Computed values

r2SCAN gives HfGeSiO<sub>6</sub> (space group P2, #3) a calculated band-gap energy of 5.07 eV. PBE predicts that Pb<sub>2</sub>Zn<sub>2</sub>S<sub>3</sub>Te (space group P3m1, #156) has a m<sub>e</sub>* of 0.62 m₀. PBE gives Ga<sub>3</sub>Al<sub>3</sub>As<sub>2</sub>PSb<sub>3</sub> (space group P31c, #159) a ΔE<sub>f</sub> of -0.27 eV/atom. PBEsol gives hafnium zirconium titanium nitride (HfZr<sub>2</sub>Ti<sub>2</sub>N<sub>5</sub>) (space group Immm, #71) an average volume per atom of 10.8 A^3/atom. PET-MAD-S 1.6 (machine-learned potential) predicts that YScAl2N4 (space group R-3m) has a ΔE<sub>f</sub> of -1.61 eV/atom. B3LYP gives 4H diamond (C) a calculated band-gap energy of 6.37 eV. As measured, C (diamond, Fd-3m) has a band gap of 5.47 eV (undoped). PET-MAD-S 1.6 (machine-learned potential) gives cesium silver yttrium chloride (Cs<sub>2</sub>AgYCl<sub>6</sub>) (space group P4/mmm, #123) an average volume per atom of 32.0 A^3/atom. SevenNet-l3i5+D3(BJ) (machine-learned potential) gives barium zirconium lead oxide (Ba<sub>2</sub>ZrPbO<sub>6</sub>) (space group P4/mmm, #123) (remark: without LO-TO splitting) a maximum zone-center phonon frequency (no LO-TO splitting) of 663 cm-1. PET-OMAD-S (machine-learned potential) predicts that Hg<sub>5</sub>SeTe<sub>4</sub> (space group R3m, #160) has a ΔE<sub>f</sub> of -0.14 eV/atom. PET-OMat-S (machine-learned potential) predicts that PbSi<sub>2</sub>N<sub>4</sub> (space group I-42d, #122) has a minimum optical phonon frequency ω<sub>min</sub> at the Γ point (imaginary modes negative) of 103.2 cm-1. PBE+D3(BJ) predicts that 1T-TiTe<sub>2</sub> (+2.4% axial strain in the [1-100] direction) has a calculated band-gap energy of 0.00 eV. In experiments on unstrained TiTe2 (P-3m1), the band gap is 0 eV (metallic, no gap). HSEsol predicts that Pb3ZrTi2O9 (space group Cmmm) (at 8 GPa) has a calculated min. direct gap of 3.226 eV. PBE predicts that ScPO<sub>4</sub> (space group I-4, #82) ((001) biaxial strain, ε = +2.4%) (remark: without LO-TO splitting) has a maximum zone-center phonon frequency (no LO-TO splitting) of 1048 cm-1. PET-OMat-S (machine-learned potential) gives Ru2CoNi (space group P4/mmm) a ΔE<sub>f</sub> of 0.30 eV/atom. LAK predicts that Sc2InAlN4 (space group Cmmm) (+2% uniaxial strain along [100]) has a hole conductivity effective mass (directional harmonic mean) of 0.359 m₀, an E(ε) − E(0) of 5.066 meV per atom and an applied uniaxial stress (σ > 0 for tension) of 7.279 GPa. WC gives Sc2BiAlO6 (space group R3) (-2% uniaxial strain along [0001]) an average volume per atom of 11.8 A^3/atom. PBEsol gives Hf<sub>2</sub>TiN<sub>2</sub>O (space group I4/mmm, #139) a D(E) averaged from about 0.2 eV below to about 0.2 eV above E<sub>F</sub> of 0.469 states/eV per atom. r2SCAN predicts that intermetallic MoIr<sub>9</sub> (space group P-6m2, #187) has an average volume per atom of 14.4 A^3/atom. r2SCAN gives PdAl (space group R-3m) a ΔE<sub>f</sub> of -0.73 eV/atom. As measured, PdAl (phase not stated) has a formation enthalpy of -180 kJ/mol, or -0.95 eV/atom. PET-MAD-S 1.6 (machine-learned potential) gives tantalum niobium nitride (Ta<sub>4</sub>NbN<sub>5</sub>) (space group P-6m2, #187) a Voigt–Reuss–Hill shear modulus of 221.1 GPa, a VRH Young's modulus of 520.5 GPa, an elastic stiffness constant C<sub>11</sub> of 547.6 GPa, an elastic stiffness constant C<sub>12</sub> of 139.9 GPa, an elastic stiffness constant C<sub>13</sub> of 85.86 GPa and an elastic stiffness constant C<sub>33</sub> of 707.8 GPa. TPSS predicts that calcium zirconium lead oxide (Ca<sub>2</sub>ZrPbO<sub>6</sub>) (space group P4/mmm, #123) has a ΔE<sub>f</sub> of -2.37 eV/atom. revPBE gives hafnium zirconium carbide (Hf<sub>3</sub>Zr<sub>2</sub>C<sub>5</sub>) (space group R-3m, #166) ([0001]–[1-100] shear strain: +3.6%) a D(E) averaged from about 0.2 eV below to about 0.2 eV above E<sub>F</sub> of 0.140 states/eV per atom. PBE+D3(BJ) predicts that BaPbSn2O6 (space group Pmm2) has an average volume per atom of 14.5 A^3/atom. PBE gives antifluorite Li<sub>2</sub>Se a calculated band-gap energy of 2.97 eV. GFN1-xTB (tight binding) predicts that ZB GaAs (-3% [001] uniaxial strain, lateral dimensions fixed) has an E(ε) − E(0) of 5.581 meV per atom and an applied uniaxial stress (σ > 0 for tension) of -2.491 GPa. PBE0@PBE predicts that LaYO3 (space group P3m1) (+1% biaxial strain in the (0001) plane) has a calculated min. direct gap of 6.998 eV. MS2 gives aluminum indium nitride (AlInN<sub>2</sub>) (space group Cm, #8) (lattice parameters set to InGaN<sub>2</sub> values) a calculated min. direct gap of 0.980 eV. Experimentally, Al0.5In0.5N (alloy, wurtzite, P63mc) has an optical gap of 2.56 eV (film, sputtered on sapphire, degenerate n-type 10^20-10^21 cm-3, Burstein-Moss shifted). PBE gives ZrSn2GeSi2N8 (space group Pm) (-1.5% uniaxial strain along [001]) a largest Ge–ligand distance in the first coordination shell of 1.907 angstrom and a mean transverse strain ε<sub>trans</sub> of 0.450 %. PET-OMat-S (machine-learned potential) predicts that trigonal AuAgB₂C₂ (space group P3̄m1, No. 164) (remark: doubtful: it includes the strain energy of another functional's geometry) has a ΔE<sub>f</sub> of 0.35 eV/atom. PBE predicts that intermetallic Au<sub>2</sub>PdIn (space group Pmmm, #47) (remark: without LO-TO splitting) has a maximum zone-center phonon frequency (no LO-TO splitting) of 161 cm-1. SCAN predicts that beryllium zinc sulfide (BeZn<sub>3</sub>S<sub>4</sub>) (space group P3m1, #156) has a hole conductivity effective mass (directional harmonic mean) of 0.526 m₀. r2SCAN gives Ge<sub>5</sub>Se<sub>2</sub>Te<sub>3</sub> (space group R-3m, #166) (under 1 GPa pressure) (remark: doubtful: the gap is so narrow that the bands may be crossed or inverted) a calculated min. direct gap of 0.142 eV.